Calculated properties

PtCuAl₄ (No. 97) by GGA-PBEsol → volume 15 Å³/atom
(001) rock-salt nickel oxide surface, 8.2 Å thin film by GGA-PBEsol (remark: doubtful) → mean distance to the nearest neighbour 1.970 Å, distance between the film's outermost nuclei 6.424 Å, shortest distance between two atoms 1.938 Å
(001) PdSeS surface (No. 14), 8.7 Å thin film by GGA-PBE → density of states within about 0.2 eV of the Fermi level 0.332 states/eV per atom
trigonal tellurium, substitutional iodine atom (ITe), on 1 of 27 sublattice sites by GGA-PBEsol (remark: doubtful) → substitution energy 0.0 eV
(11-20) TiWC surface (No. 156), 4.5 Å thin film by PET-OMAD-S (machine-learned potential) → surface energy 3.5 J/m2
WMoS₂Te₂ (No. 8), ultrathin sheet, 1-layer slab by HSE06@PBE → electron affinity 3.4 eV
gallium dichloride (GaCl₂) (No. 52), (001)-oriented surface, 9.5 Å thin film by WC (remark: doubtful: it includes the strain energy of another functional's geometry) → surface energy 0.1 J/m2
W₂HfMoS₄Se₄ (No. 6) by r2SCAN+D3(BJ) → volume 20 Å³/atom
(11-20) KNdTe₂ surface (No. 166), 4.6 Å thin film by r2SCAN+D4 → largest spin moment on one atom 2.788 μB
BiSbTe3 (R3m) by PET-MAD-S 1.6+D3(BJ) (machine-learned potential) → energy of formation -0.2 eV/atom
Fe6PtNi (P4/mmm), neutral Pt-on-Ni antisite, 32-atom cell, from the pure elements by GGA-PBEsol → defect formation energy -0.2 eV
tin monophosphide (SnP), (100)-cut slab, around 12 Å in thickness by GGA-PBEsol → work function 4.7 eV
(11-20) GaAlInP₃ surface (No. 156), 9.9 Å thin film by GGA-PBEsol → electron affinity 4.4 eV
ZrGeTe₄ (No. 36) by GGA-PBEsol → volume 28 Å³/atom; vs observed: volume = 29.04 Å³/atom (150 K, diffraction)
(111) face-centered cubic cobalt surface, 10.1 Å thin film by RPBE → density of states within about 0.2 eV of the Fermi level 1.107 states/eV per atom, spin polarisation near the Fermi level -72.72 %, largest spin moment on one atom 1.822 μB
(11-20) Cs₂TiPCl surface (No. 187), 8.5 Å thin film by SevenNet-0 (machine-learned potential) → surface energy -0.2 J/m2